Calculated properties

NiAs-type BiPt in P6₃/mmc, 4.5 GPa | PBEsol | density of states within about 0.2 eV of the Fermi energy 0.447 states/eV per atom | mean Fermi speed 9.119 10⁵ m/s
CNbP₂Ti₂ in P3m1 | SevenNet-l3i5 (machine-learned potential) | single-crystal elastic constant C44 102.6 GPa | polycrystalline Poisson's ratio ν (Hill average) 0.313 | polycrystalline P-wave velocity 6.957 km/s | polycrystalline shear wave velocity 3.630 km/s | Debye temperature Θ_D from the average sound velocity 504.3 K
2H-GaSb, under biaxial strain of +0.5% in the (0001) plane | PBEsol (remark: without LO-TO splitting) | ω_max(Γ) 218 1/cm [experiment: unstrained GaSb (zinc blende, F-43m): highest zone-centre phonon = 225.6 cm⁻¹ (Raman scattering)]
Al₂InN₃ in P6₃mc, +3.38% shear, axes [11̄00] and [0001] | PBEsol | total energy per atom referenced to zero strain 3.057 meV atom⁻¹ | σ_shear 2.402 GPa
C15 Al₂Ca in Fd3̄m | r2SCAN | volume 21.2 Å³/atom [experiment: volume = 21.49 Å³/atom (diffraction)]
KCrAs2O7 in C2, -1.5% biaxial strain in the (001) plane | PBEsol (remark: doubtful: the cells may differ in a second way, such as a distortion that only some of them made, so their differences needn't come from the stated change) | maximum site-projected spin moment 2.759 μB | total energy per atom referenced to zero strain 2.135 meV atom⁻¹ | average of the two in-plane principal stresses (tension taken as positive) -0.775 GPa
ClNSr₂ in R3̄m, under biaxial strain of -2% in the (0001) plane | PBE+D3(BJ) | theoretical lowest direct band-gap energy E_dir 1.817 eV
Ag₂Cu₇NiPt₂ in Pmm2, under biaxial strain of +2% in the (001) plane | r2SCAN | density of states within about 0.4 eV of the Fermi energy 0.419 states/eV per atom
AsLi₆NbO₈ in P2, +3% [010] uniaxial strain | PBEsol | first-shell Li bond distance (max.) 2.537 Å | avg. transverse strain ε_T -0.674 %
cubic F₂Sr in Fm3̄m, under biaxial strain of -0.5% in the (110) plane | PBEsol (remark: without LO-TO splitting) | ω_max(Γ) 288 1/cm [experiment: unstrained F2Sr (fluorite, Fm-3m): highest zone-centre phonon = 383 cm⁻¹ (300 K)]
MoTe₄Zr in P2/m | r2SCAN (remark: doubtful: it includes the strain energy of another functional's geometry) | heat of formation -0.53 eV/atom
Cu3V2Sb4 in P63/mmc, -2.25% uniaxial strain along [1-100], other dimensions held | RPBE | density of states within about 0.4 eV of the Fermi energy 0.487 states/eV per atom | total energy per atom referenced to zero strain 5.230 meV atom⁻¹ | σ_uniaxial (tensile > 0) -3.882 GPa